First-principles data

hexagonal Ca1 Cd2 (#191) by optB88-vdW → volume 26.4 Å³/atom
trigonal Al2 Mn1 Tl3 (#150) by PBE → volume 23.1 Å³/atom
SnGeO4 (Cmmm), +2.4% uniaxial strain along [010] by r2SCAN → volume 10.9 Å³/atom
cubic Mn1 Si1 W2 (#225) by MACE-MPA-0 (machine-learned potential) (remark: not the ground state) → volume 13.7 Å³/atom
monoclinic Co7 Cu1 (#12) by MACE-MPA-0 (machine-learned potential) → volume 11.0 Å³/atom
InAlPAs (R3m), +1% biaxial strain in the (0001) plane by GFN1-xTB (tight binding) → volume 23.9 Å³/atom
trigonal Hg1 N2 Si1 (#156) by MACE-MPA-0 (machine-learned potential) → volume 12.5 Å³/atom
NbO (Pm-3m) by PET-OMat-S (machine-learned potential) → volume 12.9 Å³/atom; vs expt.: volume = 12.44 Å³/atom (diffraction)
β-tin elemental silicon, uniaxially strained by -2.4% along [110] by PBE → volume 15.0 Å³/atom; vs expt.: unstrained Si (Fd-3m): volume = 20.02 Å³/atom (diffraction)
Na2FeO3 (Cmc21) by LDA+U → volume 13.3 Å³/atom
orthorhombic Pb4 Pd1 (#68) by PBEsol → volume 26.9 Å³/atom
marcasite-type OsAs₂ by RPBE → volume 18.1 Å³/atom; vs expt.: volume = 16.82 Å³/atom (diffraction)
hexagonal titanium monosulphide (#187), uniaxially strained by +2% along [0001] by r2SCAN → volume 15.0 Å³/atom; vs expt.: unstrained TiS (R-3m): volume = 14.86 Å³/atom (diffraction)
orthorhombic O9 Sn1 Sr3 Ti2 (#65), (001) biaxial strain, ε = +0.8% by rigid-ion Morse (force field) → volume 12.6 Å³/atom
AlBNP (P-6m2), +1% biaxial strain in the (0001) plane by PBE+D3(BJ) → volume 14.3 Å³/atom
trigonal B2 Ga1 N2 P1 (#156) by PBEsol → volume 9.7 Å³/atom
orthorhombic Ga1 Mn1 Ni1 O4 (#74) by PBE+U → volume 10.9 Å³/atom
cuprite (dicopper oxide) by LDA → volume 12.2 Å³/atom; vs expt.: volume = 12.96 Å³/atom (diffraction)
monoclinic Pd1 S2 Te2 Ti1 (#10) by r2SCAN → volume 23.0 Å³/atom
rhombohedral As3 P1 Zn6 (#166) by SevenNet-0 (machine-learned potential) → volume 20.5 Å³/atom
Ge2SSe (R-3m) by revPBE → volume 22.6 Å³/atom
Cu6AlGe (Pmm2) by optB88-vdW → volume 12.7 Å³/atom
rhombohedral Cr3 Mo3 Sn2 (#155) by r2SCAN → volume 15.1 Å³/atom
monoclinic Mo2 N4 W1 Zr1 (#10), (010) biaxial strain, ε = -1% by PBEsol → volume 10.2 Å³/atom
monoclinic Mo1 S4 Sn1 (#8), uniaxially strained by -0.8% along [010] by PBE+D3(BJ) → volume 19.5 Å³/atom
BiFeO3 (R3m) by PBE (remark: not the ground state) → volume 12.6 Å³/atom; vs expt.: BiFeO3 (R3c): volume = 12.40 Å³/atom (10 K, diffraction)
monoclinic Al5 As7 Ga2 (#5), C2-ordered, unlike-pair fraction 43% by GFN1-xTB (tight binding) → volume 22.3 Å³/atom
scheelite-type calcium molybdenum oxide (#88), (001) biaxial strain, ε = -1.5% by PET-MAD-S 1.6 (machine-learned potential) → volume 12.8 Å³/atom; vs expt.: unstrained CaMoO4 (I41/a): volume = 12.99 Å³/atom (298 K, diffraction)
tetragonal Ga3 Mn1 Sc4 (#140) by PBE → volume 18.9 Å³/atom
orthorhombic Ge1 Hf2 O8 Si1 (#47) by MACE-MPA-0 (machine-learned potential) → volume 10.9 Å³/atom
cubic Ag1 Li2 Sn1 (#225) by PBEsol → volume 16.6 Å³/atom; vs expt.: volume = 17.68 Å³/atom (diffraction)
In4S3Se3 (P2/m), +3% biaxial strain in the (001) plane by PBE+D3(BJ) → volume 25.0 Å³/atom